In experiments on C (P63/mmc), the volume is 5.66 Å³/atom (diffraction).
Task: estimate the PBE result for lonsdaleite (carbon).
Answer: average volume per atom 5.7 Å³/atom

Task: estimate the SevenNet-0 (machine-learned potential) result for Cu$_{6}$ZrHfB in No. 99.
Answer: average volume per atom 13.5 Å³/atom

Task: estimate the PET-OMat-S (machine-learned potential) result for CSi$_{3}$ in No. 115.
Answer: average volume per atom 14.9 Å³/atom

Task: estimate the r²SCAN result for kieserite-type MgH$_{2}$SeO$_{5}$.
Answer: average volume per atom 10.7 Å³/atom